BeHg3STe3 [R3m]
functional: SevenNet-0 (machine-learned potential)
remark: without LO-TO splitting
top optical phonon: 440 cm-1

TaRu2Al5 [I4/mmm]
functional: HSE06 hybrid DFT
remark: without LO-TO splitting
top optical phonon: 398 cm-1

PdNiIn4 [P4/mmm]
functional: PET-OMat-S (machine-learned potential)
remark: without LO-TO splitting
top optical phonon: 171 cm-1

HfCr4Zn3 [P4/mmm]
functional: GGA-PBEsol
remark: not the ground state; without LO-TO splitting
top optical phonon: 231 cm-1

BePb3S4 [I-42m]
functional: PET-OMAD-S (machine-learned potential)
remark: without LO-TO splitting
top optical phonon: 420 cm-1

Ag4Sn [C2/m]
functional: MACE-MPA-0 (machine-learned potential)
remark: doubtful; without LO-TO splitting
top optical phonon: 116 cm-1

FeCoGa [P6_3/mmc]
functional: MACE-MPA-0 (machine-learned potential)
remark: without LO-TO splitting
top optical phonon: 256 cm-1

Hf2GaAl3 [R-3m]
functional: HSE03
remark: without LO-TO splitting
top optical phonon: 474 cm-1

Rh2CoAl3 [P4/mmm]
functional: GGA-PBEsol
remark: without LO-TO splitting
top optical phonon: 408 cm-1

RhPt5Ni4 [P4/mmm]
functional: MACE-MPA-0 (machine-learned potential)
remark: without LO-TO splitting
top optical phonon: 227 cm-1

TiCoNiCu [Pmmm]
functional: HSE06 hybrid DFT
remark: without LO-TO splitting
top optical phonon: 288 cm-1

LiSbO2 [P2_1/m]
functional: MACE-MPA-0+D3(BJ) (machine-learned potential)
remark: doubtful: it relaxed to a cell whose proportions differ from the given one's by over 8%; without LO-TO splitting
top optical phonon: 689 cm-1

GdSc2ZnN [P4/mmm]
functional: MACE-MPA-0 (machine-learned potential)
remark: without LO-TO splitting
top optical phonon: 385 cm-1

FePbSi [Ima2]
functional: MACE-MPA-0 (machine-learned potential)
remark: not the ground state; without LO-TO splitting
top optical phonon: 196 cm-1

Ba2SrScTi2O9 [P-3m1]
functional: DFT-LDA
remark: without LO-TO splitting
top optical phonon: 744 cm-1

Ga4Al3NAs6 [R3m]
functional: MACE-MPA-0 (machine-learned potential)
remark: without LO-TO splitting
top optical phonon: 577 cm-1

CuAu-ordered copper gallium sulfide
functional: PET-OMat-S (machine-learned potential)
remark: without LO-TO splitting
top optical phonon: 325 cm-1
lab value: CuGaS2 (chalcopyrite, I-42d): highest zone-centre phonon = 372 cm⁻¹ (Raman spectroscopy)

HfPd4Ga3 [R-3m]
functional: PET-OMAD-S (machine-learned potential)
remark: without LO-TO splitting
top optical phonon: 224 cm-1

Ta2CrCu [P4/mmm]
functional: HSE06 hybrid DFT
remark: without LO-TO splitting
top optical phonon: 290 cm-1

RuNi3Cu3Al [R3m]
functional: PET-OMat-S (machine-learned potential)
remark: without LO-TO splitting
top optical phonon: 322 cm-1

Cs3FeO4 [I4/mmm]
functional: PET-OMat-S (machine-learned potential)
remark: without LO-TO splitting
top optical phonon: 632 cm-1

AuCu2Mg [I-4m2]
functional: PET-MAD-S 1.6 (machine-learned potential)
remark: without LO-TO splitting
top optical phonon: 286 cm-1

Ti2NiAl3 [R-3m]
functional: GGA-PBEsol
remark: without LO-TO splitting
top optical phonon: 541 cm-1

Pb4Ga4GeS12 [P-42_1c], +3.6% biaxial strain in the (001) plane
functional: GGA-PBEsol
remark: without LO-TO splitting
top optical phonon: 380 cm-1